First-principles data

* rock-salt BaTe: PET-MAD-S 1.6 (machine-learned potential) average volume per atom 43.7 A^3/atom [measured: volume = 42.62 Å³/atom (diffraction)]
* Y-V-Ru compound YVRu2 (#123), (110) surface plane, d_slab = 8.7 Å: DFT-PBE vacuum work function 3.67 eV
* Nb-Mo-Co compound Nb3MoCo2 (#42): PET-OMat-S (machine-learned potential) K0 205 GPa
* rutile GeO2, (100) surface plane, d_slab = 4.4 Å: DFT (r2SCAN) IP 9.02 eV
* Ti-Ag compound TiAg (#129), Ti_{i}[0] defect, 32-atom supercell: DFT (LDA) maximum host-atom displacement Δr_max 0.563 Å
* Sr2Ag2AsPb (#187), (11-20) surface plane, d_slab = 9.4 Å: revPBE+D3(BJ) vacuum work function 3.55 eV
* Ni-Sn compound Ni3Sn4 (#12), (001) surface plane, d_slab = 5.0 Å: DFT (LDA) vacuum work function 4.44 eV
* InGa4AlN6 (indium gallium aluminum nitride) (#8), v_{Ga}[0] defect (site 3 of 4), 36-site supercell, all Δμ = 0 relative to the elemental phases: DFT (LDA) formation enthalpy 7.95 eV
* Co3NiGeSi3 (#146), Ga_{Ge} defect, 1 out of 4: vdW-DF-cx (remark: doubtful: it includes the strain energy of another functional's geometry) substitution energy E_sub -0.57 eV
* TaNbCN (#156), (11-20) surface plane, d_slab = 6.0 Å: DFT-PBE electronic DOS in a window of about ±0.2 eV centered on the Fermi energy 0.652 states/eV per atom
* ordered W0.5Mo0.5N (#156), O_{N} defect (site 4 of 4), x_O = 6.25%: DFT (LDA) electronic DOS in a window of about ±0.4 eV centered on the Fermi energy 0.412 states/eV per atom
* ordered Ge0.5Si0.5O2 (#65), N_{O} defect (next to 1 Ge and 2 Si), +1% equibiaxial strain parallel to (001), a {001} plane of the underlying tetragonal lattice, N doping level 25%: DFT-PBEsol total magnetization of the cell 1 Bohr magnetons
* Nb4VSe8 (P63/mmc), S substituting for Se (3-fold site), 1 in 16: DFT-PBEsol electronic DOS in a window of about ±0.4 eV centered on the Fermi energy 0.409 states/eV per atom, spin polarization around the Fermi energy 30.64 %, total magnetization of the cell 3.323 Bohr magnetons, largest atomic spin magnetic moment 1.543 Bohr magnetons
* GeSi3 (P2/m), neutral Si vacancy (next to 4 Si), 32-atom cell, Si-rich: DFT-PBEsol formation enthalpy 2.67 eV
* SbPO4 (#11), 2D form, 2 ML: r²SCAN+D3(BJ) electron affinity 2.06 eV
* Ni-Cu compound Ni2Cu3, (001) thin film, ~12 Å thick ({110} of the parent cubic lattice), outermost Cu replaced by Ag: vdW-DF-C09 vacuum work function 4.48 eV